Computed values

Calculations on β-Ge3N4 in P63/m with DFT-PBEsol yield a volume of 12.4 Å³/atom. Calculations on CuFe₅Se₆ in R3̄, no. 148 ((0001) plane strained biaxially by +0.5%) with MACE-MPA-0 (machine-learned potential) yield a volume of 16.3 Å³/atom. Calculations on Al₃In₃Sb₃PAs₂ in Cm, no. 8 (under 1 GPa) with DFT-PBE yield a volume of 28.6 Å³/atom. With DFT (LDA), we obtain for Ga₃In₂P₂As₃ in Imm2, no. 44 (under 4 GPa) a volume of 22.1 Å³/atom. Calculations on H₄AsF in P6₃mc, no. 186 with DFT-PBEsol (remark: doubtful) yield a volume of 25.0 Å³/atom. With EAM (force field), we obtain for PdCo₂Fe in P4mm, no. 99 ((110) plane strained biaxially by +3.6%) a volume of 12.5 Å³/atom. Calculations on RbNaMgF4 in P4/mmm with SevenNet-0 (machine-learned potential) yield a volume of 17.6 Å³/atom. Calculations on ScGe₂SbSe₅ in P3m1, no. 156 (uniaxial [11̄00] strain of +1.5%) with DFT (LDA) yield a volume of 23.1 Å³/atom. Calculations on TiSi₃O₈ in P4̄m2, no. 115 (under 6 GPa) with DFT-PBEsol yield a volume of 18.0 Å³/atom. With DFT-PBEsol, we obtain for Nb₃Hf₃C₄ in P3m1, no. 156 a volume of 14.0 Å³/atom. With SevenNet-l3i5 (machine-learned potential), we obtain for HfSiO₄ in Cmmm, no. 65 a volume of 10.3 Å³/atom. Measurements on HfSiO4 (I41/amd) find a volume of 10.73 Å³/atom (diffraction). Calculations on fluorite-type CuAl₂ in Fm3̄m, no. 225 (under 20 GPa) with PBE+D3 yield a volume of 13.5 Å³/atom. When CuAl2 (I4/mcm) at ambient pressure is measured, the volume is 14.96 Å³/atom (diffraction). With DFT-r2SCAN, we obtain for CrTi₂B₂ in P4/mbm, no. 127 a volume of 10.6 Å³/atom. Calculations on Pt₃Fe in P4/mmm, no. 123 (under 1.5 GPa) with DFT-PBEsol yield a volume of 14.2 Å³/atom. Experimentally, Pt3Fe (Pm-3m) at ambient pressure has a volume of 14.42 Å³/atom (diffraction). Calculations on rock-salt NbN (under 3 GPa) with DFT-PBE yield a volume of 10.6 Å³/atom. Experimentally, NbN (Fm-3m) at ambient pressure has a volume of 10.52 Å³/atom (diffraction). Calculations on AlGaN₂ in P3m1, no. 156 ((0001) plane strained biaxially by -3%) with DFT-PBEsol yield a volume of 10.4 Å³/atom. With r²SCAN+rVV10, we obtain for ZrO2 in Pca21 (+0.8% uniaxial strain along [001]) a volume of 11.4 Å³/atom. When unstrained ZrO2 (Pca21) is measured, the volume is 11.28 Å³/atom (diffraction). Calculations on GeSi₃C₃Sn in P3m1, no. 156 with SevenNet-l3i5 (machine-learned potential) yield a volume of 14.3 Å³/atom. Calculations on cubic double perovskite ReCrSr₂O₆ ((111) plane strained biaxially by -2.4%) with SevenNet-0 (machine-learned potential) yield a volume of 12.2 Å³/atom. Calculations on Li2CuSb in Fm-3m with DFT-PBE yield a volume of 16.1 Å³/atom. Calculations on TiZrBa₂O₆ in P4mm, no. 99 (uniaxial [100] strain of +1%) with PET-MAD-S 1.6 (machine-learned potential) yield a volume of 14.0 Å³/atom. Calculations on NaBBr₄ in Cmcm, no. 63 with DFT-PBEsol yield a volume of 30.2 Å³/atom. Calculations on NiPS4 in C2/m with r²SCAN+rVV10 yield a volume of 19.0 Å³/atom. Calculations on SnAuCuPd in Pmm2, no. 25 with DFT-PBEsol yield a volume of 16.0 Å³/atom.